First-principles data

Compound  Space group  Case  Theory  Remark  Result  experiment
Cs₂Rb₂NI  Pm  -  PBEsol  -  mean distance from the I site to its first shell of neighbours 3.781 Å  -
hafnium titanate  P4̄2₁m  (001) in-plane biaxial strain of -1.2%  PBEsol  -  calculated band gap 2.4 eV  HfTiO4 (orthorhombic, Pbcn): optical gap = 3.42 eV (film, as deposited, indirect allowed transition, XPS Hf:Ti 0.48:0.52, optical absorption)
TiCo₂Ni  P4/mmm  -  MACE-MPA-0 (machine-learned potential)  -  bulk modulus 215 GPa  -
Gd2Ir2RhAl9  Cmcm  -  PBE+U  -  lattice constant a 13.07 Å; lattice constant b 7.630 Å; lattice constant c 9.529 Å  -
LiAg₂  Fd3̄m  (001) in-plane biaxial strain of +1%  MACE-MPA-0 (machine-learned potential)  -  volume 20 Å³ per atom  -
In₇BP₆As₂  Pm  -  MACE-MPA-0+D3(BJ) (machine-learned potential)  -  bulk modulus 71 GPa  -
In3Ga3WO12  R3  -  LDA  -  volume 11 Å³ per atom  -
MgCdCo₄O₆  P3m1  -  PBE  -  volume 13 Å³ per atom  -
GeSi₃C₄  Pmm2  -3% (001) biaxial strain, out-of-plane dimension fixed  rev-vdW-DF2  -  density of states within about 0.2 eV of the Fermi level 0.194 states/eV per atom; energy relative to the unstrained cell 25.48 meV/atom; mean in-plane stress, positive in tension -12.73 GPa  -
PbZnS₂  R3̄m  -  HSEsol  -  calculated band gap 0.5 eV  -
In4GeO8  C2/m  -  PBEsol  -  density 6.353 g/cm³; mean distance to the nearest neighbour 2.009 Å; lattice constant a 12.89 Å; lattice constant b 3.237 Å; lattice constant c 10.19 Å; β of the conventional cell 125.8 °  -
CuGa₅Se₈  P4̄2m  [110] axis strained uniaxially by -3.6%  LDA  -  calculated band gap 0.3 eV  -
Rb2WO4  Fd-3m  -  PBEsol  -  volume 19 Å³ per atom  Rb2WO4 (C2/m): volume = 20.38 Å³/atom (diffraction)
SrH₄O₃  Pmc2₁  (100) in-plane biaxial strain of -0.8%  PBE+D3(BJ)  -  energy relative to the unstrained cell 0.533 meV/atom; mean in-plane stress, positive in tension -0.654 GPa  -
C  R-3m  -1% uniaxial strain along [11-20]  LDA  -  volume 9 Å³ per atom  unstrained C (Fd-3m): volume = 5.67 Å³/atom (diffraction)
CsPbCl₂Br perovskite  P4/mmm  [100] axis strained uniaxially by -2%  revPBE  -  hole mass (harmonic mean over directions) 0.175 m_e  -
HfZr₃O₈  Pmmm  same cell size and shape as HfTi₃O₈  vdW-DF-C09  doubtful  mean electron effective mass 0.67 electron masses  -
Hf₈N₅  P4̄m2  -  PET-OMat-S (machine-learned potential)  -  elastic constant C44 91.91 GPa; Poisson's ratio (Hill average) 0.288; longitudinal speed of sound in a polycrystal 4.931 km/s; transverse speed of sound in a polycrystal 2.688 km/s; elastic Debye temperature 367.3 K  -
InGa₅N₂As₄  Pm  -  PBEsol  -  mean distance from the N site to its 4 nearest neighbours 2.112 Å  -
V₄Si₃Ge  Pmmm  -  PET-OMAD-S (machine-learned potential)  without LO-TO splitting  highest zone-center phonon frequency 415 cm⁻¹  -
TiCoPtCu  Pmmm  -  MACE-MPA-0 (machine-learned potential)  -  shear modulus (Hill average) 93.24 GPa; Young's modulus (Hill average) 242.3 GPa; Poisson's ratio (Hill average) 0.299; longitudinal speed of sound in a polycrystal 5.339 km/s; transverse speed of sound in a polycrystal 2.856 km/s; elastic Debye temperature 401.1 K  -
indium suboxide  Pn3̄m  at 2 GPa  PET-OMat-S (machine-learned potential)  -  lowest optical phonon at the zone centre (negative if imaginary) -89.08 cm⁻¹  -
WMoS₂Se₂  P6̄m2  -  PBE+D3(BJ)  -  formation energy -0.8 eV per atom  -
BaBrI  P3m1  -  rev-vdW-DF2  -  shear modulus (Hill average) 5.07 GPa; Young's modulus (Hill average) 13.34 GPa; elastic constant C11 28.19 GPa; elastic constant C12 10.32 GPa; elastic constant C13 9.27 GPa  -
rhombohedral Sb  R-3m  +1% uniaxial strain along [11-20]  PBEsol  -  lattice constant a 4.310 Å; lattice constant c 10.98 Å; density 6.822 g/cm³; mean distance to the nearest neighbour 2.914 Å; shortest distance from Sb to its first shell of neighbours 2.914 Å; longest distance from Sb to its first shell of neighbours 3.292 Å  unstrained Sb (A7, R-3m): a = 4.308 Å (298 K, hexagonal axes); unstrained Sb (metallic, hexagonal, R-3m): density = 6.684 g/cm³
HgZnSeTe  R3m  -  Stillinger-Weber (force field)  -  shear modulus (Hill average) 19.12 GPa; Young's modulus (Hill average) 51.44 GPa; elastic constant C11 77.15 GPa; elastic constant C12 41.48 GPa; elastic constant C13 42.46 GPa; elastic constant C33 94.35 GPa  -
SnSi4C5  P3m1  -0.75% biaxial strain in the (0001) plane  PBEsol  -  volume 11 Å³ per atom  -
ScYO3  R32  -  r2SCAN  -  calculated smallest direct gap 4.988 eV  -
Ga₂AlAs₃  P4̄m2  +4.5% (110) biaxial strain, out-of-plane dimension fixed  r2SCAN0  -  calculated smallest direct gap 1.738 eV  -
W₂MoN₃  P6̄m2  (0001) in-plane biaxial strain of +2%  AM05  -  calculated band gap 0.0 eV  -
cesium magnesium chloride  R3̄m  -  PBEsol  -  formation energy -2.0 eV per atom  -
InGaNAs  Pmm2  (100) in-plane biaxial strain of -2%  PBEsol  -  longest distance from N to its first shell of neighbours 2.200 Å; strain normal to the (100) plane 2.510 %  -